GGA-PBEsol run on ordered Hf0.25Ti0.75O2 (C222, No. 21) (remark: without LO-TO splitting) finished: highest optical phonon frequency at Γ = 828 cm^-1
GGA-PBE run on ordered Ge0.875Sn0.125 (P3m1, No. 156), biaxially strained by +3% in the (0001) plane, cell otherwise fixed (remark: without LO-TO splitting) finished: highest optical phonon frequency at Γ = 260 cm^-1 [experimental value: Ge0.875Sn0.125 (alloy, diamond cubic, biaxially strained, Fd-3m): highest zone-centre phonon = 295 cm⁻¹ (film, 125 K, Raman spectroscopy)]
PET-OMAD-S (machine-learned potential) run on ordered Ta0.5Nb0.5Bi (Imm2, No. 44) (remark: without LO-TO splitting) finished: highest optical phonon frequency at Γ = 215 cm^-1
PBE+D3(BJ) run on cubic AlF3, under biaxial strain of +1.5% in the (111) plane (remark: without LO-TO splitting) finished: highest optical phonon frequency at Γ = 624 cm^-1
SevenNet-0 (machine-learned potential) run on Ni4MnGe3 (I4/mmm, No. 139) (remark: without LO-TO splitting) finished: highest optical phonon frequency at Γ = 252 cm^-1
GGA-PBEsol run on ordered Sn0.25Si0.75C (P-43m, No. 215), uniaxially strained by -3.6% along [111] (remark: without LO-TO splitting) finished: highest optical phonon frequency at Γ = 809 cm^-1
GGA-PBE run on Sb2SeTe2, two-dimensional crystal, under an in-plane biaxial strain of +0.5% (remark: without LO-TO splitting) finished: highest optical phonon frequency at Γ = 178 cm^-1
GGA-PBEsol run on high quartz (SiO2) (remark: without LO-TO splitting) finished: highest optical phonon frequency at Γ = 1180 cm^-1 [experimental value: SiO2 (rutile (stishovite), P42/mnm): highest zone-centre phonon = 967 cm⁻¹ (Raman scattering)]
PET-OMat-S (machine-learned potential) run on thortveitite-type In2Ge2O7, uniaxially strained by -0.5% along [001] (remark: without LO-TO splitting) finished: highest optical phonon frequency at Γ = 956 cm^-1
GGA-PBEsol run on 2H-Si0.5Ge0.5, uniaxially strained by -3.6% along [0001] (remark: doubtful; without LO-TO splitting) finished: highest optical phonon frequency at Γ = 409 cm^-1 [experimental value: Si0.5Ge0.5 (diamond-type random alloy, Fd-3m): highest zone-centre phonon = 490 cm⁻¹ (film, 300 K, Raman scattering)]
GGA-PBE run on 2H-SiC (P63mc, No. 186), under biaxial strain of +3% in the (0001) plane (remark: without LO-TO splitting) finished: highest optical phonon frequency at Γ = 795 cm^-1 [experimental value: unstrained SiC (3-layer polytype, F-43m): highest zone-centre phonon = 795 cm⁻¹ (Raman)]
PET-OMat-S (machine-learned potential) run on ordered VSi0.5Ge1.5 (Amm2, No. 38) (remark: without LO-TO splitting) finished: highest optical phonon frequency at Γ = 292 cm^-1
GGA-PBEsol run on PbZnSeTe (R3m, No. 160) (remark: without LO-TO splitting) finished: highest optical phonon frequency at Γ = 190 cm^-1
PET-OMat-S (machine-learned potential) run on Ga2Al2AsSb3 (R3m, No. 160), uniaxially strained by -1.5% along [0001] (remark: without LO-TO splitting) finished: highest optical phonon frequency at Γ = 328 cm^-1
GGA-PBEsol run on cubic ZnS (remark: without LO-TO splitting) finished: highest optical phonon frequency at Γ = 282 cm^-1 [experimental value: highest zone-centre phonon = 276.9 cm⁻¹ (inelastic neutron scattering at room temperature)]
GGA-PBEsol run on ordered Sc0.5Al0.5N (P4/mmm, No. 123), under biaxial strain of -0.8% in the (110) plane (remark: without LO-TO splitting) finished: highest optical phonon frequency at Γ = 649 cm^-1